{"compound": "Ta₂Ba₃Se₉", "space_group": "P2₁/c, monoclinic", "method": "HSEsol", "average volume per atom [Å³/atom]": 28, "experimental value": "volume = 28.37 Å³/atom (273 K, diffraction)"}
{"compound": "rock-salt LaS", "space_group": "Fm3̄m, cubic", "method": "DFT (PBEsol)", "average volume per atom [Å³/atom]": 24, "experimental value": "volume = 24.24 Å³/atom (diffraction)"}
{"compound": "Nb₃KO₈", "space_group": "Cmcm, orthorhombic", "method": "BEEF-vdW", "average volume per atom [Å³/atom]": 16, "experimental value": "volume = 14.91 Å³/atom (diffraction)"}
{"compound": "Re₄Si₇", "space_group": "Cm, monoclinic", "method": "PBE+D3", "average volume per atom [Å³/atom]": 14}
{"compound": "FeB-type ZrSi", "method": "vdW-DF3-opt2", "average volume per atom [Å³/atom]": 18, "experimental value": "volume = 17.41 Å³/atom (diffraction)"}
{"compound": "rubidium-intercalated graphite (RbC₈)", "method": "HSE06 hybrid DFT", "average volume per atom [Å³/atom]": 13}
{"compound": "LuIr2", "space_group": "Fd-3m", "method": "SCAN", "average volume per atom [Å³/atom]": 17, "experimental value": "volume = 17.25 Å³/atom (diffraction)"}
{"compound": "tetragonal Cd₃P₂", "method": "optB88-vdW", "average volume per atom [Å³/atom]": 24, "experimental value": "Cd3P2 (Pn-3m): volume = 22.25 Å³/atom (diffraction)"}
{"compound": "PrH2", "space_group": "Fm-3m", "method": "BLYP", "average volume per atom [Å³/atom]": 15, "experimental value": "volume = 13.99 Å³/atom (diffraction)"}
{"compound": "potassium red bronze (Mo₃KO₉)", "method": "revPBE", "average volume per atom [Å³/atom]": 16, "experimental value": "volume = 13.59 Å³/atom (diffraction)"}
{"compound": "ReB₄", "space_group": "P6₃/mmc, hexagonal", "method": "vdW-DF-cx", "average volume per atom [Å³/atom]": 8}
{"compound": "tetragonal AuCsBr₃ perovskite", "space_group": "I4/mmm, tetragonal", "method": "revPBE", "average volume per atom [Å³/atom]": 43}
{"compound": "rock-salt AgF", "method": "BLYP", "average volume per atom [Å³/atom]": 17, "experimental value": "volume = 14.89 Å³/atom (diffraction)"}
{"compound": "CuLa₃GeSe₇", "space_group": "P6₃, hexagonal", "method": "HSEsol", "average volume per atom [Å³/atom]": 25, "experimental value": "volume = 25.46 Å³/atom (diffraction)"}
{"compound": "pyrite-type OsS2", "space_group": "Pa-3", "method": "r²SCAN+D3", "average volume per atom [Å³/atom]": 15, "experimental value": "volume = 14.79 Å³/atom (diffraction)"}
{"compound": "Ga₃Nd₃Ge₂O₁₀S₃", "space_group": "P6̄2c, hexagonal", "method": "revPBE", "average volume per atom [Å³/atom]": 16}
{"compound": "pyrite-type RhSe₂", "space_group": "Pa3̄, cubic", "method": "r2SCAN meta-GGA", "average volume per atom [Å³/atom]": 18, "experimental value": "volume = 17.84 Å³/atom (diffraction)"}
{"compound": "spinel Cr₂CoO₄", "method": "revPBE+D3", "remark": "D3 may have made this false", "average volume per atom [Å³/atom]": 10, "experimental value": "volume = 10.34 Å³/atom (diffraction)"}
{"compound": "CuCaP₂O₇", "space_group": "P2₁/c, monoclinic", "method": "r²SCAN+D4", "average volume per atom [Å³/atom]": 12, "experimental value": "volume = 11.77 Å³/atom (diffraction)"}
{"compound": "AuCu3-type Pt₃Lu", "method": "r²SCAN+D3", "average volume per atom [Å³/atom]": 16, "experimental value": "volume = 16.33 Å³/atom (diffraction)"}
{"compound": "RbTiO(AsO4)", "space_group": "Pna21", "method": "r²SCAN0", "average volume per atom [Å³/atom]": 15, "experimental value": "volume = 14.90 Å³/atom (295 K, diffraction)"}
{"compound": "ordered chalcopyrite SnZnP₂", "method": "r²SCAN+D3", "average volume per atom [Å³/atom]": 22}
{"compound": "tetragonal RbH₂PO₄", "method": "r2SCAN meta-GGA", "average volume per atom [Å³/atom]": 13, "experimental value": "RbH2PO4 (Fdd2): volume = 13.04 Å³/atom (diffraction)"}
{"compound": "TaCl4", "space_group": "C2/m", "method": "BEEF-vdW", "average volume per atom [Å³/atom]": 27, "experimental value": "volume = 24.57 Å³/atom (diffraction)"}